Simulation summary

When L21 TiCo2Al (+3.6% (001) biaxial strain) is calculated with EAM (force field), the mean atomic volume is 14.0 A^3/atom.

When NaRhS2 in P-3m1 (-1% uniaxial strain along [11-20]) is calculated with r2SCAN meta-GGA, the mean atomic volume is 17.7 A^3/atom.

When ilmenite CdSnO3 (uniaxial strain ∥ [11-20]: -0.75%) is calculated with r2SCAN meta-GGA, the mean atomic volume is 13.0 A^3/atom.

When VAu3 in P4/nmm is calculated with MACE-MPA-0 (machine-learned potential) (remark: doubtful: it relaxed to a cell whose proportions differ from the given one's by over 8%), the mean atomic volume is 17.0 A^3/atom.

When tetragonal Ba3Ca in No. 123 is calculated with DFT (PBEsol), the mean atomic volume is 53.4 A^3/atom.

We ran rev-vdW-DF2 on VW in Pm-3m (1 + 1 superlattice) and found that its mean atomic volume is 14.4 A^3/atom.

When MoNiAl2 in P4mm is calculated with DFT (PBEsol), the mean atomic volume is 13.9 A^3/atom.

When trigonal SrLaAg2Sn2 in No. 164 is calculated with DFT (PBEsol), the mean atomic volume is 26.5 A^3/atom.

When rhombohedral Hf2Ti3Pt in No. 166 is calculated with HSEsol, the mean atomic volume is 17.9 A^3/atom.

As measured, In (I4/mmm) has a volume of 26.14 Å³/atom (diffraction). When hcp In in P63/mmc is calculated with r2SCAN meta-GGA, the mean atomic volume is 26.5 A^3/atom.

We ran rev-vdW-DF2 on monoclinic Se2S in No. 5 and found that its mean atomic volume is 24.8 A^3/atom.

We ran DFT (PBEsol) on orthorhombic CaCdSi in No. 63 and found that its mean atomic volume is 22.4 A^3/atom.